AuCu3-type TbTl3: theory against experiment

Volume: calculated: DFT (r2SCAN) 26.39 Å³/atom | experiment: 25.66 Å³/atom (diffraction); 25.61 Å³/atom (diffraction)
Formation energy: calculated: DFT (r2SCAN) -0.319 eV/atom | experiment: -34.08 kcal/mol, or -0.3695 eV/atom (formation enthalpy, AuCu3 type, 298 K, DTA)